Simulation summary

DFT (r2SCAN) run on Zr7Cs14AsF39 (space group P3) finished: atomic volume = 20.7 Å³ per atom
DFT (PBEsol) run on Ga3PtLa (space group I4mm) finished: ω_log = 11.0 meV, clean-limit London penetration depth = 54 nm, ξ_clean = 644 nm, λ⟨ω²⟩ = 94 meV²
hybrid DFT (HSE06) run on Hg6PF9Te4 (space group R-3) finished: calculated lowest direct bandgap = 3.93 eV
r2SCAN+rVV10 run on WZ indium(III) arsenide finished: atomic volume = 28.1 Å³ per atom [experimental value: InAs (F-43m): volume = 27.79 Å³/atom (diffraction)]